In the lab, BaMn2As2 (I4/mmm) shows an ordered moment of 3.88 μB (tetragonal ThCr2Si2-type, for Mn, 10 K, neutron powder diffraction).
Task: estimate the RPBE result for BaMn2As2 (space group I4/mmm).
Answer: spin moment at the Mn site 3.59 μ_B